{"compound": "V6Li2O13", "space_group": "C2/m, #12", "method": "PBE+U", "largest single-site spin moment (m_max) [μ_B]": 1.110}
{"compound": "MgSrLi2P2O8", "space_group": "P-3, #147", "method": "SevenNet-0 (machine-learned potential)", "formation energy from the elements [eV per atom]": -2.7}
{"compound": "Mn5C2", "space_group": "C2/c, #15", "system": "(001) biaxial strain, ε = +3%", "method": "DFT (PBEsol)", "a [Å]": 11.78, "lattice parameter b [Å]": 4.570, "lattice parameter c [Å]": 4.783, "density ρ [g/cm³]": 7.773, "⟨d_NN⟩ [Å]": 1.969, "shortest center-to-vertex distance in the C coordination polyhedron [Å]": 1.962, "expt.": "Mn5C2 (C2/c): a = 11.672, b = 4.586, c = 5.097 Å (298 K, neutron powder diffraction, on the paper's own axes); unstrained Mn5C2 (C2/c): density = 7.36 g/cm³ (X-ray)"}
{"compound": "ordered MnTe0.75Se0.25", "space_group": "R-3m, #166", "method": "MACE-MPA-0 (machine-learned potential)", "formation energy from the elements [eV per atom]": -0.2}
{"compound": "rock-salt scandium nitride", "system": "-3.6% uniaxial strain parallel to [110]", "method": "AM05", "density of states within about 0.2 eV of the Fermi energy [states/eV per atom]": 0.035, "strain energy E_s [meV per atom]": 19.29, "uniaxial stress (tension positive) [GPa]": -15.60}
{"compound": "SnC7", "space_group": "P-6m2, #187", "method": "GFN1-xTB (tight binding)", "remark": "doubtful: it relaxed to a cell whose proportions differ from the given one's by over 8%", "calculated band gap E_g [eV]": 0.0}
{"compound": "Ga3BiSe2Te4", "space_group": "R3m, #160", "method": "optB88-vdW", "density of states within about 0.2 eV of the Fermi energy [states/eV per atom]": 0.300}
{"compound": "hcp iridium", "method": "r2SCAN meta-GGA", "V/N [Å^3/atom]": 14, "expt.": "Ir (Fm-3m): volume = 14.15 Å³/atom (diffraction)"}
{"compound": "AlIn6PAs6", "space_group": "Cm, #8", "system": "(010) biaxial strain, ε = +2%", "method": "DFT (PBEsol)", "V/N [Å^3/atom]": 28}
{"compound": "PdCoFe2B4", "space_group": "Pm, #6", "method": "PET-OMat-S (machine-learned potential)", "V/N [Å^3/atom]": 9}
{"compound": "scandium aluminate", "space_group": "R3c, #161", "method": "DFT (PBE)", "V/N [Å^3/atom]": 10, "expt.": "ScAlO3 (Pnma): volume = 9.30 Å³/atom (293 K, diffraction)"}
{"compound": "TaScAl2O7", "space_group": "Cmmm, #65", "method": "HSEsol", "calculated smallest direct gap [eV]": 3.606}